[v2-sregTM] Zr5Mo (space group P4/mmm), (110) surface, 7.0 Å film: electron work function = 4.20 eV
[PBEsol+DMFT] MnCo5Ga6 (space group Immm), neutral Mn-on-Co antisite defect (site 1 of 3), cell size N_atoms = 24: maximum long-time d-shell magnetic moment in the paramagnetic phase = 1.759 μ_B, max. d-shell μ_inst = 2.485 μ_B
[HSE] Cs2NaTiBr6, film with its surfaces parallel to the (110) planes, film thickness ~8 Å: computed band gap Eg = 2.81 eV
[PBEsol+DMFT] Zr4NiP (space group P4/mcc), (101) surface, 4.1 Å film: maximum long-time d-shell magnetic moment in the paramagnetic phase = 0.048 μ_B, max. d-shell μ_inst = 1.045 μ_B, quasiparticle mass enhancement factor m*/mb = 1.027
[HSE] FeCoNi4 (space group Pm): magnetic moment per atom = 1.29 Bohr magnetons per atom
[r²SCAN] La4Po3Te (space group Pm-3m): electronic density of states near the Fermi level (within about 0.4 eV) = 0.718 states/eV per atom, energy relative to the composition-weighted average of LaPo and LaTe in their Fm-3m forms = 5.589 meV per atom
[TASK] CsCdInP2 (100) (space group C2/m), film 6.8 angstroms in thickness: E_vac − E_CBM = 1.37 eV
[WC] SrAu4In (space group F-43m): electronic density of states near the Fermi level (within about 0.4 eV) = 0.483 states/eV per atom, polycrystalline shear modulus in the Voigt-Reuss-Hill approximation = 19.50 GPa, Hill-averaged Young's modulus = 54.86 GPa, elastic stiffness c11 = 114.9 GPa, elastic stiffness c12 = 89.47 GPa, elastic stiffness c44 = 25.99 GPa
[MACE-MPA-0 (machine-learned potential)] PdAuIn2 (space group P-3m1): lowest optical phonon frequency at Γ (imaginary shown as negative) = 75.84 1/cm
[PBEsol+SOC] Pt5In (space group P-62m), Co atom occupying a Pt lattice site (next to 3 In and 9 Pt), doped with 20% cobalt: electronic density of states near the Fermi level (within about 0.4 eV) = 1.057 states/eV per atom, net spin magnetisation per cell = 2.118 μ_B, maximum site-projected spin moment = 1.779 μ_B, maximum absolute m_orb over all atomic sites = 0.053 μ_B
[PBEsol+DMFT] Mn2CrGeN (100) (space group I4/mcm), film 7.8 angstroms in thickness: maximum long-time d-shell magnetic moment in the paramagnetic phase = 3.253 μ_B, max. d-shell μ_inst = 3.467 μ_B
[vdW-DF-cx] Ag4Al3 (010) (space group Cm), film 4.4 angstroms in thickness (remark: doubtful: it includes the strain energy of another functional's geometry): surface energy = 1.34 J/m^2
[EAM (force field)] Pt6CoAl2 (space group Fmmm): B0 = 236 GPa
[HSEsol] Na2HgF4 (001) (space group C2/m), film 15.3 angstroms in thickness: computed band gap Eg = 4.28 eV
[HSE] VReCoPt (space group P2/m): mean atomic volume = 12.9 Å³/atom
[optPBE-vdW] TaNb2VN4 (11-20) (space group P3m1), film 5.8 angstroms in thickness (remark: doubtful): electron work function = 4.33 eV
[BEEF-vdW] Ca2FeO3Br (space group P4/nmm), sheet, 1 layer (remark: not the ground state; doubtful: it includes the strain energy of another functional's geometry): ΔEf = -2.25 eV per atom
[TPSSh] chalcopyrite CdGeAs2 (space group I-42d): computed band gap Eg = 0.34 eV [experimental value: band gap 0.57 eV]
[HSEsol] Au3Zn (11-20) (space group P-6m2), film 7.3 angstroms in thickness: computed band gap Eg = 0.00 eV
[GGA-PBEsol] delta-Al3Ni2, Si atom occupying a Ni lattice site, 1 out of 18: electronic density of states near the Fermi level (within about 0.4 eV) = 0.242 states/eV per atom
[HSE] Na4AgI5 (11-20) (space group R-3m), film 6.7 angstroms in thickness: surface energy = 0.20 J/m^2
[GGA-PBEsol] ordered Mg0.5Cd0.25Zn0.25Se (11-20) (space group P3m1), film 6.3 angstroms in thickness: E_vac − E_CBM = 3.64 eV
[HSE] BaSi6 (space group Cmcm), Ga atom occupying a Si lattice site (site 2 of 3), 1 out of 36: electronic density of states near the Fermi level (within about 0.4 eV) = 0.228 states/eV per atom
[GGA-PBEsol] LaCuS2 (100) (space group Pnma), film 7.2 angstroms in thickness: ionization potential (IP) = 4.90 eV
[HSE] ordered FeGa0.5Al0.5 (space group P4/mmm), neutral Al vacancy, cell size N_atoms = 32 (remark: doubtful): net spin magnetisation per cell = 37.01 μ_B
[optB88-vdW] Pd3Se2 (0001) (space group R32), film 13.0 angstroms in thickness: electronic density of states near the Fermi level (within about 0.2 eV) = 0.674 states/eV per atom
[r²SCAN] Zr4NbPd3 (110) (space group P4/mmm), film 4.8 angstroms in thickness: average nearest-neighbor distance = 2.676 Å, distance between the top and bottom atomic planes of the slab = 2.581 Å, shortest interatomic contact = 2.650 Å
[HSE] RbCrSe2 (space group R3m): elastic stiffness c44 = 25.43 GPa, maximum site-projected spin moment = 3.224 μ_B, νH = 0.242, aggregate compressional wave velocity VP = 4.164 km s⁻¹, shear sound speed (polycrystalline) = 2.429 km s⁻¹, ΘD (elastic) = 274.8 K
[LDA] OsTe2 (space group Pnnm), (010) surface, 6.4 Å film: ionization potential (IP) = 5.00 eV
[HISS] RuNbO4 (110) (space group I4_1md), film 7.2 angstroms in thickness: maximum site-projected spin moment = 0.765 μ_B
[MS-PBEl] K2UBr6 (space group Fm-3m) (remark: doubtful): electronic density of states near the Fermi level (within about 0.4 eV) = 0.471 states/eV per atom, spin polarisation of the electronic states near the Fermi level = 100 %
[PBEsol+DMFT] Ir3Rh5Co8 (space group P3m1), Cu atom occupying a Co lattice site (site 8 of 8), doped with 12.5% copper: maximum long-time d-shell magnetic moment in the paramagnetic phase = 1.061 μ_B, max. d-shell μ_inst = 1.736 μ_B